DFT results

| formula | space group | system | experimental value | functional | calculated bandgap energy [eV] |
|---|---|---|---|---|---|
| RhNi3 | I4/mmm | - | - | HSE06 | 0.00 |
| Ti4Nb4Ir | I4/mmm | (100) surface, 9.6 Å film | - | r²SCAN+SOC | 0.00 |
| (110) ThSb surface | Pm-3m | 10.8 Å thin film | - | HSE06 | 0.00 |
| Ti3Nb | Amm2 | - | Ti3Nb (phase not stated): band gap 0 eV (a metal, no gap) | PBEsol | 0.00 |
| Sc2IrNi2Pt | C2/m | - | - | HSE06 | 0.00 |
| (10-10) Li3CeSb2 surface | P-3m1 | 11.8 Å thin film | - | PBEsol | 0.00 |
| Ir2Co2NiAl5 | - | (110)-cut slab, ~8 Å thick ({101} of the parent tetragonal lattice), outermost Al replaced by Pt | - | PBEsol | 0.00 |
| (11-20) CuCrS2 surface | R3m | 6.9 Å thin film | CuCrS2 (R3m): band gap 0.83 eV (nanostructure, UV-vis-NIR absorption) | WC | 0.00 |